Li<sub>2</sub>BaGa<sub>2</sub> [No. 139], (100) facet, t<sub>film</sub> = 9.9 Å | rSCAN | calculated band gap: 0.00 eV
EuAg3Au2 [Cmmm] | r²SCAN | calculated band gap: 0.00 eV
GaAl3N4 [Pmn21], (100) surface, 4.7 Å film | PBE0@PBE | calculated band gap: 3.80 eV [measured: Al0.75Ga0.25N (alloy, wurtzite, P63mc): band gap = 5.25 eV (film, 300 K, deep-UV photoluminescence)]
ZrTi3O8 [Pm] | HSE06 | calculated band gap: 4.67 eV
ScGaSi2O7 [C2] | vdW-DF2 | calculated band gap: 4.11 eV
Zn<sub>2</sub>SiO<sub>4</sub> [No. 55], (010) facet, t<sub>film</sub> = 14.0 Å | PBE0 | calculated band gap: 4.57 eV [measured: bulk Zn2SiO4 (willemite, R-3): band gap = 5.4 eV]
chalcopyrite BeSnAs<sub>2</sub> [No. 122], (110) facet, t<sub>film</sub> = 7.9 Å | PBEsol+D3(BJ) | calculated band gap: 0.47 eV
ZnS [No. 44] | PBE | calculated band gap: 2.01 eV [measured: ZnS (phase not stated): band gap = 3.7 eV (298 K)]